Crystal & Space group & System & Functional & Remark & Result & lab value \\
\hline
AlN5Sc3Y & #44 & C_N center (site 2 of 5), 10% C doping & HSE06 & doubtful: a missing or small moment may come from starting with too little spin, or none & calculated largest energy gap near the Fermi level 0.327 eV; calculated E_gap (HOMO-LUMO) 0.000 eV; total spin moment m_s of the cell 0.000 μ_B; largest local spin magnetic moment μ_spin 0.000 μ_B & - \\
rutile SnO2 & P42/mnm & (110) surface, 6.8 Å film & RPBE & - & ionization energy 7.58 eV & SnO2 (rutile, P42/mnm): ionisation energy = 8.5 eV \\
SiGeC2O8 & P1 & - & PBE & - & ΔE_mix vs. Cc SiCO4 and Cc GeCO4 8.643 meV per atom & - \\
ordered InTe0.25S0.75 & - & 2D slab & LDA & doubtful & E_vac − E_CBM 3.92 eV & - \\
Ag2Cl5Na3 & #12 & (100) slab, t_film = 11.5 Å & PBE & - & calculated minimum vertical band gap 2.352 eV & - \\
YNbPd & I4mm & (110) surface, 4.6 Å film & PBEsol & - & mean nearest-neighbour (NN) spacing 2.631 Å; z_max − z_min of the slab's atomic positions 3.065 Å; minimum nearest-neighbour distance 2.536 Å & - \\
4H-germanium & #194 & Sb_Ge center (site 1 of 2), 1 out of 32 & AM05 & doubtful & energy of substitution 0.56 eV & - \\
GaAlO3 & Cc & - & r2SCAN+SOC & - & calculated largest energy gap near the Fermi level 4.046 eV; calculated E_gap (HOMO-LUMO) 4.046 eV & GaAlO3 (alloy, R-3c): band gap = 6.45 eV (film, XPS energy-loss onset) \\
As2LaO8Sc & #119 & - & PBEsol & - & calculated band-gap energy 3.11 eV & - \\
ZnTe & F-43m & (110) surface, 6.6 Å film & HSE06@PBE & - & E_vac − E_CBM 3.35 eV & ZnTe (F-43m): electron affinity = 3.5 eV (approximate value) \\
GeSi2N4 & Pm & neutral Ge vacancy (site 2 of 2), 28-atom cell, from the pure elements & WC & doubtful: it includes the strain energy of another functional's geometry & ΔE_f 8.61 eV & - \\
As2Nb3P2Ta & #8 & S_P center (next to 6 Nb), 16.7% S doping & PBEsol & - & a-axis length 11.95 Å; b-axis lattice constant 3.348 Å; lattice parameter c 6.791 Å; mean dopant–neighbour distance over the 6 closest atoms 2.525 Å; relative change in volume per atom -0.227 % & - \\
In2NAs & P3m1 & (11-20) surface, 5.8 Å film & PBEsol & - & calculated minimum vertical band gap 0.620 eV & - \\
boron phosphide & #194 & - & rSCAN & doubtful: it includes the strain energy of another functional's geometry & formation energy from the elements -0.09 eV per atom & BP (F-43m): formation enthalpy = -115 kJ/mol (give or take 0.024, from β-rhombohedral boron and white phosphorus, at 298 K, by fluorine combustion calorimetry) \\
WMoO6 & Pm & sheet, 2 layers & HSE06@PBE & - & calculated band-gap energy 2.23 eV & - \\
barium titanate & #221 & - & PBE & - & calculated largest energy gap near the Fermi level 1.882 eV; calculated E_gap (HOMO-LUMO) 1.882 eV & band gap = 3.41 eV (thermal gap from high-temperature equilibrium conductivity (above 600 C), conductivity minimum vs PO2) \\